Computed values

At the GLLB-SC level, α-gallium nitride ((0001) biaxial strain, ε = +2%) shows an electron band mass of 0.18 m₀. Experimentally, unstrained GaN (wurtzite, P63mc) has an electron mass of 0.2 m_e.

According to PBE+D3(BJ), ScNbP₂I₂ in Pm has an electron band mass of 1.51 m₀.

At the DFT (PBEsol) level, ordered Cd₀.₆Zn₀.₄S₀.₆Se₀.₄ in Cm ([001], [010] shear strain component = +3.38%) shows an electron band mass of 0.10 m₀.

At the DFT-LDA level, In3SbS2Se4 in Cm (remark: doubtful) shows an electron band mass of 0.11 m₀.

At the DFT-LDA level, GeSi₂O₆ in C2 shows an electron band mass of 0.51 m₀.

According to r2SCAN+D3(BJ), ZnAl6SnN8 in Pm (-4.5% uniaxial strain along [010]) has an electron band mass of 0.29 m₀.

According to DFT (r2SCAN), Ti₄Pt₃NiGe₄ in R3m has an electron band mass of 2.24 m₀.

At the mBJ level, Pb₂AlNbO₆ in Pmm2 (remark: doubtful) shows an electron band mass of 0.97 m₀.

According to DFT (PBEsol), InAlS3 in Cm (remark: doubtful) has an electron band mass of 0.18 m₀.

According to DFT (r2SCAN), hafnium germanate in Cmmm has an electron band mass of 0.37 m₀.

According to PBE+D3(BJ), Na3BiSe3 in P213 has an electron band mass of 0.90 m₀.

At the DFT (r2SCAN) level, ordered CuIn₀.₅Ga₀.₅O₂ in C2/m (uniaxial strain ε = -1% along [001]) shows an electron band mass of 0.47 m₀.

At the DFT (r2SCAN) level, TlGeI₃ in R3m shows an electron band mass of 0.33 m₀.

At the optB88-vdW level, a 2D slab of gallium telluride shows an electron band mass of 0.29 m₀.

At the GFN1-xTB (tight binding) level, α-silicon nitride in P31c (+2.4% strain along the [11-20] axis, no transverse cell relaxation) shows an electron band mass of 0.83 m₀. In the lab, Si3N4 (amorphous) shows an electron mass of 0.5 m_e (film, approximate value).

According to DFT (PBEsol), CaHfTa2O8 in P2 (remark: doubtful) has an electron band mass of 2.13 m₀.